L12 ZrRh3 in Pm-3m was studied in DFT-r2SCAN, where its volume equals 15.2 Å³ per atom. In the lab, it shows a volume of 15.14 Å³/atom (diffraction).